| compound | space group | experimental value | theory | mean atomic volume [Å³ per atom] |
|---|---|---|---|---|
| sodium arsenide | Fm$\bar{3}$m | Na3As (P63/mmc): volume 25.17 Å³/atom (diffraction) | DFT (r2SCAN) | 22 |
| Ba$_2$TiVO$_6$ | P4/mmm | - | PET-OMat-S (machine-learned potential) | 13 |